Benchmark for LaAl2Ge2 (P-3m1)

Lattice constant c
- calculated, PBEsol: 6.935 Å
- calculated, r²SCAN: 7.06 Å
- calculated, PBE: 7.012 Å
- experiment: 7.013 Å (diffraction)

Volume
- calculated, HSE06: 22.41 Å³/atom
- calculated, PET-OMat-S (machine-learned potential): 22.76 Å³/atom
- calculated, PBE+D3(BJ): 22.2 Å³/atom
- calculated, MACE-MPA-0 (machine-learned potential): 22.68 Å³/atom
- calculated, SevenNet-l3i5 (machine-learned potential): 22.83 Å³/atom
- calculated, vdW-DF-C09: 22.39 Å³/atom
- calculated, PBE: 23.02 Å³/atom
- calculated, TPSS: 22.51 Å³/atom
- calculated, LDA: 21.48 Å³/atom
- calculated, rev-vdW-DF2: 23.04 Å³/atom
- calculated, PBEsol: 22 Å³/atom
- calculated, r²SCAN: 22.49 Å³/atom
- calculated, AM05: 21.98 Å³/atom
- calculated, PET-MAD-S 1.6 (machine-learned potential): 22.42 Å³/atom
- experiment: 22.43 Å³/atom (diffraction)

Debye temperature
- calculated, r²SCAN: 328 K
- calculated, r²SCAN+rVV10, from the elastic constants: 325 K
- experiment: 306 K (calorimetric, Cp/T against T² fit below about 8 K)

Lattice constant a
- calculated, r²SCAN: 4.288 Å
- calculated, PBE: 4.337 Å
- calculated, PBEsol: 4.28 Å
- experiment: 4.297 Å (diffraction)

Band gap
- calculated, rev-vdW-DF2: 0.00 eV
- calculated, revTPSS: 0.00 eV
- calculated, PBEsol+SOC: 0.00 eV
- calculated, HSE06: 0.00 eV
- calculated, PBE: 0.00 eV
- calculated, rSCAN: 0.00 eV
- calculated, PBEsol: 0.00 eV
- calculated, LDA: 0.00 eV
- calculated, SOGGA: 0.00 eV
- calculated, PW91+SOC: 0.00 eV
- calculated, AM05: 0.00 eV
- calculated, WC: 0.00 eV
- calculated, r²SCAN+rVV10: 0.00 eV
- calculated, r²SCAN: 0.00 eV
- experiment: 0 eV (a metal, no gap)